Simulation summary

Compound & Space group & Method & Result & experiment \\
\hline
CsK2Au3Sb2 & R-3m, #166 & HSE06 hybrid DFT & theoretical Eg^dir 1.49 eV; theoretical band gap including spin-orbit coupling 1.23 eV & - \\
AuSc3O6 & P-1, #2 & HSE06 hybrid DFT & theoretical Eg^dir 3.62 eV & - \\
CaZnSiO4·H2O & Cc, #9 & HSE06 hybrid DFT & theoretical Eg^dir 5.66 eV & - \\
SrZr(PO4)2 & P-1, #2 & HSE06 hybrid DFT & theoretical Eg^dir 6.16 eV & - \\
Cs2LiSbCl6 & Fm-3m, #225 & HSE06 hybrid DFT & theoretical Eg^dir 4.14 eV; theoretical band gap including spin-orbit coupling 3.57 eV & - \\
NaAgGa2O4 & I-4, #82 & HSE06 hybrid DFT & theoretical Eg^dir 2.87 eV; theoretical band gap including spin-orbit coupling 2.41 eV & - \\
ordered Mg0.25Zn0.75S & I-42m, #121 & HSEsol & theoretical Eg^dir 3.54 eV; mass density 3.61 g/cc; E_hull (compound itself excluded from the hull) 24 meV per atom & Mg0.25Zn0.75S (alloy, P63mc): band gap 3.95 eV (film, 300 K, optical transmission) \\
Ca2ZrTiGe2O10 & P-1 & HSE06 hybrid DFT & theoretical Eg^dir 5.08 eV & - \\